Simulation summary

compound	symmetry	system	functional	remark	result	experiment
C2Hf4InSb	P-6m2	(11-20) slab, 8.3 Å thick film	r2SCAN+SOC	-	workfunction 3.7 eV	-
CaIrGa3	I4mm	neutral Ca-on-Ga antisite (8-fold site), 25-atom cell, from the pure elements	OFR2	doubtful: it includes the strain energy of another functional's geometry	ΔEf 0.8 eV	-
Ni15PdPt16	I4/mmm	-	SOGGA11	-	density of states N(E) averaged over approximately EF ± 0.4 eV 1.593 states/eV per atom; spin polarization near the Fermi level -33.53 %; highest spin magnetic moment among all atomic sites 0.755 μ_B	-
Ga2GeIn2Te5	Cm	substitutional Al on the Ga site (Al_Ga) (site 2 of 2), 1 out of 6	r2SCAN+SOC	-	density of states N(E) averaged over approximately EF ± 0.4 eV 0.343 states/eV per atom	-
As2PdZr	P4/nmm	-	PET-OMAD-S (machine-learned potential)	-	bulk modulus B0 131 GPa	-
Au5Sc	P-62m	(10-10) slab, 4.3 Å thick film	HSE06	doubtful	density of states N(E) averaged over approximately EF ± 0.2 eV 0.481 states/eV per atom	-
GaMgNiRu	F-43m	(110) slab, 10.5 Å thick film	BEEF-vdW	doubtful	density of states N(E) averaged over approximately EF ± 0.2 eV 0.656 states/eV per atom	-
Mg2Pt3Si	R-3m	neutral Pt-on-Mg antisite (Pt_Mg), relative to the pure elements, supercell of 24 atoms	rSCAN	doubtful: it includes the strain energy of another functional's geometry	ΔEf 1.4 eV	-
NbRh5Si	P4/mmm	neutral N at an interstitial site (N_i), relative to the pure elements, supercell of 28 atoms	r2SCAN+D3(BJ)+SOC	-	ΔEf 0.4 eV	-
Cd3HgMg2Te6	P-4m2	neutral interstitial Mg (Mg_i), relative to the pure elements, supercell of 24 atoms	HSE06	doubtful: it includes the strain energy of another functional's geometry	ΔEf 0.0 eV	-
Ta2Se	-	sheet	HSE06	-	density of states N(E) averaged over approximately EF ± 0.4 eV 0.527 states/eV per atom	-
F6RuTl	R-3m	(11-20) slab, 3.9 Å thick film	HSE06	-	surface energy 0.1 J m⁻²	-
Hf2Se2Te4Zr	P3m1	substitutional P on the Se site (P_Se) (next to 3 Zr), 1 out of 8	HSE06+D3(BJ)	doubtful: it includes the strain energy of another functional's geometry	ΔE_sub 1.6 eV	-
CaAl2O4	P21/m	Rh substituting for Ca, 1 in 4	r²SCAN	-	ΔE_sub 7.5 eV	-
C3Ge2Si3	Pm	neutral Si-on-Ge antisite (Si_Ge) (site 2 of 2), relative to the pure elements, supercell of 32 atoms	r²SCAN	-	ΔEf -0.3 eV	-
Ag5Cu2	C2/m	(100) slab, 4.7 Å thick film	N12	doubtful: it includes the strain energy of another functional's geometry	surface energy 1.1 J m⁻²	-
K2PbSSe	P-1	neutral S-on-Se antisite, 30-atom cell, from the pure elements	optB86b-vdW	doubtful: it includes the strain energy of another functional's geometry	ΔEf -0.1 eV	-
S5Sc2SeZr2	Pm	-	HSE06	-	mean atomic volume 22 Å³/atom	-
Au2Ge2Rh2SSe7	Cm	-	r²SCAN	-	mean atomic volume 21 Å³/atom	-
Au2Cu8Ge	-	(100)-oriented slab, ~13 Å thick, indexed on the ordered crystal's axes	r²SCAN	-	workfunction 4.9 eV	-
Au2Bi2Ge	P-1	(010) slab, 12.0 Å thick film	r²SCAN	-	workfunction 4.1 eV	-
Y2Rh2In	Immm	-	HSE06	doubtful: it includes the strain energy of another functional's geometry	formation energy per atom -1.0 eV/atom	-
CsCuSe3U	Cmcm	-	GGA-PBEsol	-	lattice constant a 4.035 angstrom; cell length b 15.81 angstrom; c-axis lattice parameter 10.50 angstrom	a = 4.144 Å (153 K, on the paper's own axes)
2H-WSe2	P63/mmc	Te substituting for W, 1 in 8	rev-vdW-DF2	-	calculated largest eigenvalue gap in the neighborhood of the Fermi level 0.328 eV; calculated energy gap between occupied and unoccupied states 0.000 eV	undoped WSe2 (2H, P63/mmc): band gap 1.3 eV (time-resolved ARPES)